PBEsol gives phosphorus at the germanium position (PGe) (next to 1 Ge and 3 Sn) in SnGe [P-3m1] (6.25% P doping) a density of states within about 0.4 eV of the Fermi level of 0.175 states/eV per atom.
r2SCAN predicts that a neutral vacant carbon site (VC) in zirconium sulfocarbide MAX phase [P6_3/mmc] (32-atom host supercell) (remark: doubtful) has a density of states within about 0.4 eV of the Fermi level of 0.338 states/eV per atom.
LDA predicts that sulfur at the selenium position (SSe) (6-fold site) in Bi3Se4 [R-3m] (6.25% S doping) (remark: doubtful) has a density of states within about 0.4 eV of the Fermi level of 0.344 states/eV per atom.
PBEsol predicts that B substituting for C in Hf2CSn MAX phase [P63/mmc] (1 in 8) has a density of states within about 0.4 eV of the Fermi level of 0.343 states/eV per atom.
PBE+D3(BJ) predicts that Hf3Se5Te [P3m1] has a density of states within about 0.4 eV of the Fermi level of 0.146 states/eV per atom.
LDA predicts that VMoSe4 [P-6m2] has a density of states within about 0.4 eV of the Fermi level of 0.335 states/eV per atom, a spin polarisation near the Fermi level of -15.31 % and a largest spin moment on one atom of 0.919 μB.
LDA gives cesium trichlorocobaltate(II) [P6_3/mmc] (remark: doubtful) a density of states within about 0.4 eV of the Fermi level of 0.603 states/eV per atom and a spin polarisation near the Fermi level of -99.39 %.
PBEsol predicts that a neutral vacant rhenium site (VRe) in cubic rhenium(VI) oxide [Pm-3m] (32-atom host supercell) (remark: doubtful) has a density of states within about 0.4 eV of the Fermi level of 0.294 states/eV per atom.
PBE predicts that a neutral nitrogen self-interstitial (N_i) in rock-salt hafnium(III) nitride (32-atom host supercell) has a density of states within about 0.4 eV of the Fermi level of 0.272 states/eV per atom.
PBE+D3 predicts that CuAgLa2Sb4 [P-4m2] has a density of states within about 0.4 eV of the Fermi level of 0.276 states/eV per atom.
WC predicts that Ni2SrAs2 [I4/mmm] (ε_biaxial = +3%, strain plane (001) in the ordered-cell basis) has a density of states within about 0.4 eV of the Fermi level of 0.598 states/eV per atom.
In experiments on Ir (Fm-3m), the product of resistivity and mean free path is 3.8 10⁻¹⁶ Ω m² (film, 295 K, by Fuchs' model, Fuchs-Sondheimer fit of resistivity against thickness). PBE gives iridium a density of states within about 0.4 eV of the Fermi level of 0.990 states/eV per atom, a Drude plasma energy (mean over directions) of 10.44 eV and a resistivity times mean free path, ρλ (mean over directions) of 3.731 10⁻¹⁶ Ω m².
RPBE gives neutral antisite titanium on the niobium sublattice (TiNb) in NbTiO4 [P-42_1m] (24-atom host supercell) (remark: doubtful) a density of states within about 0.4 eV of the Fermi level of 0.426 states/eV per atom and a spin polarisation near the Fermi level of 46.79 %.
PBE+D3(BJ) predicts that nitrogen at the germanium position (NGe) in Si4GeC3 [P-43m] (sublattice concentration 1/4) has a density of states within about 0.4 eV of the Fermi level of 0.050 states/eV per atom.
PBEsol gives boron at the carbon position (BC) (next to 4 Nb and 2 Ta) in Nb3TaC2N2 [Pm] (12.5% B doping) a density of states within about 0.4 eV of the Fermi level of 0.523 states/eV per atom.
PBE gives tantalum diboride [Cmmm] a density of states within about 0.4 eV of the Fermi level of 0.331 states/eV per atom, a Drude plasma energy (mean over directions) of 8.995 eV and a resistivity times mean free path, ρλ (mean over directions) of 5.926 10⁻¹⁶ Ω m².
WC gives AgAu3 [R-3m] (remark: doubtful) a density of states within about 0.4 eV of the Fermi level of 0.353 states/eV per atom.
r2SCAN predicts that nitrogen at the carbon position (NC) in TaScC2 [R-3m] (sublattice concentration 1/14) has a density of states within about 0.4 eV of the Fermi level of 0.133 states/eV per atom.
PBE gives a neutral vacant carbon site (VC) (next to 2 Ta and 4 Zr) in TaZrC2 [P4/mmm] (32-atom host supercell) a density of states within about 0.4 eV of the Fermi level of 0.279 states/eV per atom.
MS2 gives sodium at the lithium position (NaLi) in Ti2LiO4 [I4_1/amd] (sublattice concentration 1/4) a density of states within about 0.4 eV of the Fermi level of 0.334 states/eV per atom.
PBE+D3(BJ) predicts that a neutral vacant silver site (VAg) in L12 InAg3 (32-atom host supercell) (remark: doubtful) has a density of states within about 0.4 eV of the Fermi level of 0.352 states/eV per atom.
r2SCAN predicts that germanium at the silicon position (GeSi) (next to 2 Co, 2 Ni and 6 Si) in NiCoSi4 [P4/nmm] (sublattice concentration 1/32) has a density of states within about 0.4 eV of the Fermi level of 0.177 states/eV per atom.
PBEsol gives phosphorus at the boron position (PB) in RhLiB2 [P-6m2] (sublattice concentration 1/12) (remark: doubtful: the average over energy may be far from the value at the Fermi level itself, and can even change the other way) a density of states within about 0.4 eV of the Fermi level of 0.367 states/eV per atom.
LDA predicts that titanium at the manganese position (TiMn) in GaMnGe [P4/nmm] (12.5% Ti doping) has a density of states within about 0.4 eV of the Fermi level of 0.571 states/eV per atom, a spin polarisation near the Fermi level of -11.19 %, a net spin moment of the cell of 14.11 μB and a largest spin moment on one atom of 2.108 μB.
LDA predicts that iodine at the sulfur position (I_S) (next to 3 Mo) in VMoS4 [P-6m2] (sublattice concentration 1/16) has a density of states within about 0.4 eV of the Fermi level of 0.372 states/eV per atom, a net spin moment of the cell of 0.000 μB and a largest spin moment on one atom of 0.000 μB.
PBEsol gives InPd2La [P6_3/mmc] a density of states within about 0.4 eV of the Fermi level of 0.530 states/eV per atom.
PBE gives the chromium monoarsenide (010) surface [Pnma] (7.2 Å thick film) a density of states within about 0.4 eV of the Fermi level of 0.662 states/eV per atom, a spin polarisation near the Fermi level of 42.69 % and a largest spin moment on one atom of 2.781 μB.
PBE+D3(BJ) gives a neutral vacant lithium site (VLi) (site 1 of 2) in ZnLi2 [Cm] (27-atom host supercell) a density of states within about 0.4 eV of the Fermi level of 0.389 states/eV per atom.
PBEsol gives HfSeTe [P3m1] a density of states within about 0.4 eV of the Fermi level of 0.224 states/eV per atom.
PBE predicts that a neutral Mo-on-W antisite in WMoN2 [P3m1] (under +1% of biaxial strain in the (0001) plane, 36-atom cell) has a density of states within about 0.4 eV of the Fermi level of 0.578 states/eV per atom.
LDA+SOC gives a sheet of LuLaTe6 (under +2.4% of biaxial strain in its plane) (remark: doubtful) a density of states within about 0.4 eV of the Fermi level of 0.340 states/eV per atom.
WC gives Al4RhRu3 [Im-3m] a density of states within about 0.4 eV of the Fermi level of 0.654 states/eV per atom.